Simulation summary

PET-MAD-S 1.6 (machine-learned potential) run on rutile titania [P42/mnm, No. 136], under biaxial strain of -3% in the (001) plane finished: V/N = 10 A^3/atom [experimental value: unstrained TiO2 (P42/mnm): volume 10.41 Å³/atom (diffraction)]